Task: estimate the EAM (force field) result for D022 Ni3Ta.
Answer: lowest optical phonon at the zone centre (negative if imaginary) 168.9 cm⁻¹

Q: What does HSE06 give for dinickel orthosilicate (Fd-3m)?
A: The volume is 9.3 Å³/atom.
Measurements on it find a volume of 9.30 Å³/atom (293 K, diffraction).

Task: estimate the HSE12 result for C49 hafnium disilicide (Cmcm) (at 16 GPa).
Answer: calculated band gap 0.00 eV
Experiment gives HfSi2 (Cmcm) at ambient pressure a band gap of 0 eV (metallic, no gap).

Q: What does MS-PBEl give for Cd2HgMg2S5 (I-4m2) (at 1.5 GPa)?
A: The calculated band gap is 1.52 eV.

Task: estimate the r2SCAN+D3(BJ) result for Sr2ZnSbBi (Pmmn) (remark: doubtful: it includes the strain energy of another functional's geometry).
Answer: formation energy -0.94 eV/atom

Task: estimate the HISS result for V3S2Se3Te (Cm).
Answer: net magnetic moment 0.38 μB/atom

Task: estimate the rVV10 result for InAsS3 (C2/m).
Answer: formation energy -0.37 eV/atom

Task: estimate the G0W0+BSE result for Na3HF2 (Immm) (+1.6% uniaxial deformation along [001]).
Answer: binding energy of the lowest direct exciton 1.936 eV, energy of the lowest bright exciton 7.336 eV and refractive index at 589 nm with excitons 1.468

Task: estimate the PET-OMat-S+D3(BJ) (machine-learned potential) result for AgHS (Aem2) (-0.75% equibiaxial strain in (100)) (remark: without LO-TO splitting).
Answer: highest zone-center phonon frequency 2362 cm-1

Task: estimate the LDA result for Hf3CuN4 (Pm-3m).
Answer: formation energy -1.88 eV/atom

Q: What does r2SCAN give for indium gallium zinc oxide (R3m) (-1.5% uniaxial deformation along [1-100])?
A: The energy relative to the unstrained cell is 1.365 meV/atom and the uniaxial stress, positive in tension is -2.473 GPa.

Q: What does PBEsol give for Na3ClBr2 (P-3m1)?
A: The hole mass (harmonic mean over directions) is 1.075 m_e, the shear modulus (Hill average) is 13.20 GPa, the Young's modulus (Hill average) is 33.30 GPa, the elastic constant C11 is 39.95 GPa and the elastic constant C12 is 13.56 GPa.

Task: estimate the AM05 result for SnCdRbCsCl6 (R3).
Answer: calculated band gap 1.87 eV

Task: estimate the HISS+SOC result for cubic perovskite cesium metatantalate.
Answer: calculated band gap 3.41 eV

Task: estimate the r2SCAN result for In2Al5As4Bi3 (R3m) (on the lattice of In2Al5As4Sb3).
Answer: mean distance to the nearest neighbour 2.535 Å and mean distance from the Bi site to its 4 nearest neighbours 2.718 Å

Q: What does OFR2 give for MgZn5S3Se3 (P3m1)?
A: The volume is 21.3 Å³/atom.

Q: What does HISS give for ScInSb2Te6 (Imm2) (remark: doubtful: it relaxed to a cell whose proportions differ from the given one's by over 8%)?
A: The volume is 33.0 Å³/atom.

Q: What does rSCAN give for Ga3Rh2Pd (P4/mmm)?
A: The density of states within about 0.2 eV of the Fermi level is 0.355 states/eV per atom.

Q: What does PBEsol give for Cu3Au-type SnNi3 (+0.8% uniaxial deformation along [001])?
A: The lowest optical phonon at the zone centre (negative if imaginary) is 143.5 cm⁻¹.

Q: What does LDA give for Zr6BSi2 (P-62m) (in the Ti6BSi2 lattice)?
A: The density of states within about 0.2 eV of the Fermi level is 0.826 states/eV per atom.

Task: estimate the r2SCAN result for Sr3BaH4As4 (Imm2).
Answer: volume 24.7 Å³/atom

Q: What does r2SCAN give for Ag4PdSr (P-6m2) (in the SrPdCu4 lattice) (remark: without LO-TO splitting)?
A: The highest zone-center phonon frequency is 347 cm-1.

Q: What does AM05 give for rhombohedral LaAlO3 (R-3c) (-1.6% uniaxial strain along [0001])?
A: The calculated smallest direct gap is 3.772 eV.
In the lab, unstrained LaAlO3 (perovskite, R-3c) shows a band gap of 5.6 eV.

Q: What does TM give for Ta2Si3C4Ge (I-4m2)?
A: The formation energy is 0.24 eV/atom.